Hf2Pt3 (Cmcm), using the Ti2Pt3 cell parameters
functional: DFT-r2SCAN
calculated band gap: 0.00 eV

hcp Cu (P63/mmc), +4.5% biaxial strain in the (0001) plane, other dimensions held
functional: WC
calculated band gap: 0.00 eV
experiment: unstrained Cu (Fm-3m): band gap 0 eV (a metal, no gap)

Ge3SiC4 (P-6m2)
functional: GW (G0W0@r2SCAN)
calculated band gap: 2.16 eV

Sr2HfPtO6 (Fm-3m), under 10 GPa pressure
functional: DFT-r2SCAN
calculated band gap: 2.49 eV